Simulation summary

rock-salt strontium selenide (Fm-3m)
functional: HSE03
calculated minimum direct band gap: 3.450 eV
lab value: smallest direct gap = 4.47 eV (single crystal, optical spectra)

LaH3 (Fm-3m)
functional: DFT (PBEsol)
density of states within about 0.2 eV of the Fermi energy: 0.036 states/eV per atom

B1 strontium sulfide, shear strain of +4.5% between the [001] and [110] directions
functional: GLLB-SC
mh* (harmonic average over directions): 0.679 m0

dinickel silicide (Ni2Si) (I4/mmm)
functional: MACE-MPA-0 (machine-learned potential)
remark: doubtful
ΔHf: -0.4 eV atom⁻¹
lab value: Ni2Si (Pnma): formation enthalpy = -33.6 kcal/mol (298 K)

rock-salt barium sulfide
functional: GW (G₀W₀@PBEsol)
calculated band gap: 3.4 eV
lab value: band gap = 3.81 eV (NaCl type, single crystal, 2 K, indirect, X conduction band to Gamma valence band)

cassiterite (tin dioxide), relaxed from the rutile structure
functional: rigid-ion Morse (force field)
mean atomic volume: 12 Å^3/atom
lab value: volume = 11.92 Å³/atom (diffraction)

zinc-blende beryllium sulfide (F-43m), uniaxial strain ∥ [111]: +3%
functional: DFT (PBEsol)
remark: without LO-TO splitting
highest phonon wavenumber at q = 0 (without LO–TO splitting): 572 cm^-1

perovskite potassium zinc fluoride
functional: DFT (PBEsol)
shear modulus (VRH average): 36.74 GPa
aggregate Young's modulus Y (VRH): 95.82 GPa
elastic stiffness constant C11: 138.9 GPa
elastic stiffness constant C12: 52.86 GPa
elastic stiffness constant C44: 33.07 GPa
lab value: shear modulus = 39.2 GPa (Voigt average of measured elastic constants), C11 = 134.5 GPa, C12 = 52.7 GPa, C44 = 38.1 GPa

wurtzite CdSe (P63mc), at 1 GPa
functional: DFT (PBE)
mean atomic volume: 29 Å^3/atom
lab value: CdSe (P63mc) at ambient pressure: volume = 28.05 Å³/atom (diffraction)

α-nickel(II) sulfide (P6_3/mmc), under 10 GPa pressure
functional: DFT (PBEsol)
bulk resistivity × MFP, basal plane: 13.99 10⁻¹⁶ Ω m²
c-axis resistivity–mean free path product: 7.028 10⁻¹⁶ Ω m²

Ga1 H1 Si1 Sr1 (P3m1), biaxial ε∥ = -2%, (0001) plane
functional: PBE0@PBE
calculated minimum direct band gap: 2.513 eV

zinc-blende silicon carbide, under 4 GPa pressure
functional: DFT (PBE)
mean atomic volume: 10 Å^3/atom
lab value: SiC (F-43m) at ambient pressure: volume = 10.35 Å³/atom (diffraction)